Comparing methods with experiment: volume

### C4H8Cl2NpO3 (C2/c)
| source | value | notes |
|---|---|---|
| r2SCAN+rVV10 | 11.8 Å³/atom | calculated |
| measured | 12.58 Å³/atom | 100 K, diffraction |

### Fe(N2H5)2(SO4)2 (P-1)
| source | value | notes |
|---|---|---|
| r2SCAN+rVV10 | 8.51 Å³/atom | calculated |
| r2SCAN+U+rVV10 | 8.54 Å³/atom | calculated |
| measured | 8.78 Å³/atom | 120 K, diffraction |

### C38H52N2S2 (P-1)
| source | value | notes |
|---|---|---|
| HSE06+D3 | 8.639 Å³/atom | calculated |
| measured | 8.95 Å³/atom | 100 K, diffraction |

### Heusler MgNi2Sb
| source | value | notes |
|---|---|---|
| DFT-LDA | 13.76 Å³/atom | calculated |
| DFT (PBE) | 14.79 Å³/atom | calculated |
| r2SCAN meta-GGA | 14.26 Å³/atom | calculated |
| measured | 13.84 Å³/atom | diffraction |

### beta-Li3PO4
| source | value | notes |
|---|---|---|
| r2SCAN meta-GGA | 9.58 Å³/atom | calculated |
| DFT-LDA | 9.216 Å³/atom | calculated |
| HSE06 hybrid DFT | 9.63 Å³/atom | calculated |
| measured | 9.72 Å³/atom | diffraction |

### Cs2Ga2O(BO3)2 (P21/c)
| source | value | notes |
|---|---|---|
| r2SCAN meta-GGA | 16.3 Å³/atom | calculated |
| measured | 16.25 Å³/atom | 295 K, diffraction |

### YbGa2Ge3 (Cmc21)
| source | value | notes |
|---|---|---|
| r2SCAN meta-GGA | 21.4 Å³/atom | calculated |
| measured | 21.68 Å³/atom | diffraction |

### Hg2Zn2O2(SeO4)2·H2O (Pbcm)
| source | value | notes |
|---|---|---|
| r2SCAN meta-GGA | 12.51 Å³/atom | calculated |
| measured | 12.47 Å³/atom | diffraction |

### ZrIr (Pm-3m)
| source | value | notes |
|---|---|---|
| HSE06 hybrid DFT | 17.67 Å³/atom | calculated |
| DFT (PBEsol) | 17.43 Å³/atom | calculated |
| PBE0 | 17.79 Å³/atom | calculated |
| measured | 18.26 Å³/atom | diffraction |

### Tb3SiBr3 (I4132)
| source | value | notes |
|---|---|---|
| r2SCAN+rVV10 | 27.12 Å³/atom | calculated |
| measured | 26.93 Å³/atom | 293 K, diffraction |

### haradaite (SrVSi2O7)
| source | value | notes |
|---|---|---|
| r2SCAN+U | 12.39 Å³/atom | calculated |
| measured | 12.52 Å³/atom | diffraction |

### C8H24Cl2CuN4O8 (P-1)
| source | value | notes |
|---|---|---|
| r2SCAN+D3(BJ) | 8.493 Å³/atom | calculated |
| r2SCAN+rVV10 | 8.434 Å³/atom | calculated |
| rVV10 | 8.596 Å³/atom | calculated |
| measured | 9.29 Å³/atom | 297 K, diffraction |